Calculated properties

Li3 O4 V1 (No. 12), cell parameters taken from Li3NbO4; GW (G₀W₀@r2SCAN); calculated E_gap: 2.67 eV [experiment: unstrained Li3 O4 V1 (Pmn21): optical gap 3.87 eV (single crystal, UV-visible transmission edge)]
Na1 O3 Ru1 (No. 11); r2SCAN; calculated E_gap: 0.00 eV
Ba2SnO4 (Fddd); AM05; calculated E_gap: 2.75 eV
Ac2SH4 (R-3m); r2SCAN; calculated E_gap: 3.14 eV
Ru4Pd4Ni (I4/mmm), on the lattice of Fe4Pd4Ni; r2SCAN; calculated E_gap: 0.00 eV
C8H10N2 (P21/c), at 4 GPa; GW (G₀W₀@PBEsol); calculated E_gap: 8.59 eV
GeO (Cmc21); HSE06; calculated E_gap: 2.73 eV
Y2SnTe4 (P1), Cm order; HSE06; calculated E_gap: 1.12 eV